DyRhIn (P-62m): calculated and measured properties

Volume. Measurements give 20.84 Å³/atom (diffraction). Calculations give 21.4 Å³/atom with PBE, 20.91 Å³/atom with r2SCAN and 20.65 Å³/atom with r2SCAN+rVV10.